First-principles data

LaNi3 [R-3m] was studied in CHGNet 0.3.0 (machine-learned potential), where its volume equals 15.4 Å³/atom. When it is measured, the volume is 15.56 Å³/atom (diffraction).

Within DFT-LDA, InAl5N6 (indium aluminum nitride) [Cm, No. 8] is found to have a calculated band gap of 2.69 eV.

Within r²SCAN, CoTe [P63/mmc] is found to have a density of states within about 0.2 eV of the Fermi level of 0.724 states/eV per atom and a mean Fermi velocity of 3.603 10⁵ m/s.

Within BLYP, L12 Ag3Au [Pm-3m, No. 221] is found to have a density of states within about 0.2 eV of the Fermi level of 0.292 states/eV per atom.

Within r²SCAN, KLaZr2O6 (potassium lanthanum zirconium oxide) [I-42m, No. 121] (under biaxial strain of -3.6% in the (001) plane) is found to have a strain normal to the (001) plane of 2.810 %.

Within GGA-PBEsol, PtRuNi2Si4 (platinum ruthenium nickel silicide) [Pm, No. 6] is found to have a mean distance from the Ru site to its 10 nearest neighbours of 2.565 Å.

Sr2ZrPbO6 (strontium zirconium lead oxide) [P4/mmm, No. 123] (using the Sr2ZrTiO6 cell parameters) was studied in DFT-LDA, where its mean electron effective mass equals 0.34 m_e.

Within revTPSS, LaPd2As2 (lanthanum palladium arsenide) [I4/mmm, No. 139] (remark: doubtful: it includes the strain energy of another functional's geometry) is found to have a formation energy of -0.93 eV/atom.